Q: What does r2SCAN+U give for Cu3Mg2AlO8 (P4332)?
A: The bulk modulus K is 178 GPa.

Q: What does r2SCAN meta-GGA give for Cs2TiSe3 (Cmcm)?
A: The bulk modulus K is 22 GPa.

Task: estimate the r2SCAN meta-GGA result for Ta5WAs3 (Pnnm).
Answer: bulk modulus K 214 GPa

Task: estimate the r2SCAN meta-GGA result for pyrochlore Y2Ti2O7.
Answer: bulk modulus K 204 GPa
Experiment gives Y2Ti2O7 (Fd-3m) a bulk modulus of 170.7 GPa (single crystal, resonant ultrasound spectroscopy).

Q: What does r2SCAN meta-GGA give for Zr4Mn7Be (P-3m1)?
A: The bulk modulus K is 78 GPa.

Task: estimate the r2SCAN meta-GGA result for KBa7Ni8O24 (P-6m2).
Answer: bulk modulus K 89 GPa

Q: What does DFT (PBEsol) give for CoNi3 (P63/mmc)?
A: The bulk modulus K is 233 GPa.

Task: estimate the r2SCAN+rVV10 result for gray As (R-3m).
Answer: bulk modulus K 43 GPa
When it is measured, the bulk modulus is 59 GPa.

Task: estimate the r2SCAN meta-GGA result for LiBePO4 (R3).
Answer: bulk modulus K 110 GPa

Task: estimate the r2SCAN+rVV10 result for KLiMg2Si4O10F2 (C2/m).
Answer: bulk modulus K 77 GPa

Q: What does DFT (PBEsol) give for MgCoAl (Imma)?
A: The bulk modulus K is 106 GPa.

Task: estimate the r2SCAN meta-GGA result for CrTiSe2 (P-3m1).
Answer: bulk modulus K 74 GPa